DFT results

We ran r²SCAN on hexagonal Sn3Ge3P5N3 (P-6, #174) and found that its V/N is 20.4 Å³ per atom.

We ran PET-MAD-S 1.6+D3(BJ) (machine-learned potential) on hexagonal La2O3 (P-3m1) (-3% biaxial strain in the (0001) plane) and found that its V/N is 15.7 Å³ per atom. Experimentally, unstrained La2O3 (Ia-3) has a volume of 18.62 Å³/atom (diffraction).

When cubic ordered Al0.75Sc0.25N (P-43m, #215) (uniaxial [110] strain of +1.6%) is calculated with PET-MAD-S 1.6+D3(BJ) (machine-learned potential), the V/N is 11.4 Å³ per atom.

When K2Te (Fm-3m) (at 2 GPa) is calculated with GGA-PBE, the V/N is 41.5 Å³ per atom. In the lab, K2Te (Fm-3m) at ambient pressure shows a volume of 46.50 Å³/atom (diffraction).

We ran PET-OMat-S (machine-learned potential) on Ga2AlInAsBi3 (Cm) and found that its V/N is 32.5 Å³ per atom.

When orthorhombic ordered Li2Sn0.5Si0.5P2 (Amm2, #38) is calculated with GGA-PBEsol, the V/N is 18.0 Å³ per atom.

When Ti3Sn (Cmcm) (+1% uniaxial strain along [010]) is calculated with DFT-LDA, the V/N is 17.0 Å³ per atom.

We ran rev-vdW-DF2 on trigonal Ge2SbInS5 (P3m1, #156) and found that its V/N is 21.8 Å³ per atom.

When hexagonal Ti3Al3C5 (P6_3/mmc, #194) (ε_biax = +1% in the (0001) plane) is calculated with r²SCAN, the V/N is 10.8 Å³ per atom.

We ran PET-OMat-S (machine-learned potential) on orthorhombic ordered Sr0.25Ca0.75Si2 (C222, #21) (uniaxial [010] strain of -1.2%) and found that its V/N is 21.4 Å³ per atom.

We ran DFT-LDA on Sn2GeSe6 (P-31m) (+2.4% biaxial strain in the (0001) plane) and found that its V/N is 23.6 Å³ per atom.

When rhombohedral ordered Ga0.2Al0.8P0.8As0.2 (R3m, #160) is calculated with GGA-PBEsol, the V/N is 20.9 Å³ per atom.

We ran PBE+D3(BJ) on NaCl (sodium chloride) and found that its V/N is 22.0 Å³ per atom. Measurements on it find a volume of 22.19 Å³/atom (diffraction).

We ran GGA-PBE on Hf2ZrTiO8 (I-42m) (+3% biaxial strain in the (001) plane) and found that its V/N is 11.6 Å³ per atom.

When Pb2GaSbO6 (P4/mmm) is calculated with GGA-PBE, the V/N is 13.0 Å³ per atom.

We ran GGA-PBE on rhombohedral TaMoN (R3m, #160) and found that its V/N is 12.8 Å³ per atom. Experiment gives TaMoN (P4/nmm) a volume of 12.34 Å³/atom (diffraction).

When cubic ordered InAs0.75P0.25 (P-43m, #215) is calculated with MACE-MPA-0 (machine-learned potential), the V/N is 28.9 Å³ per atom.

When orthorhombic ordered AlP0.25Sb0.75 (Pmm2, #25) is calculated with DFT-LDA, the V/N is 26.0 Å³ per atom.

When CdSnHg2Te4 (Pmmm) is calculated with r²SCAN, the V/N is 29.1 Å³ per atom.

When trigonal MnVP2 (P-3m1, #164) is calculated with GGA-PBE, the V/N is 13.1 Å³ per atom.

We ran GGA-PBE on Y3TaO7 (Cmme) and found that its V/N is 13.1 Å³ per atom. In the lab, Y3TaO7 (C2221) shows a volume of 13.17 Å³/atom (diffraction).

When hexagonal LiCo6P4 (P-6m2, #187) (ε_biax = -2% in the (11-20) plane) is calculated with PET-OMAD-S (machine-learned potential), the V/N is 10.6 Å³ per atom.

We ran PET-OMAD-S (machine-learned potential) on Al6P2As3Sb (Cm) and found that its V/N is 22.9 Å³ per atom.

When sphalerite (zinc sulfide) (ε_biax = -1% in the (111) plane) is calculated with GGA-PBEsol, the V/N is 19.0 Å³ per atom. As measured, unstrained ZnS (F-43m) has a volume of 19.78 Å³/atom (diffraction).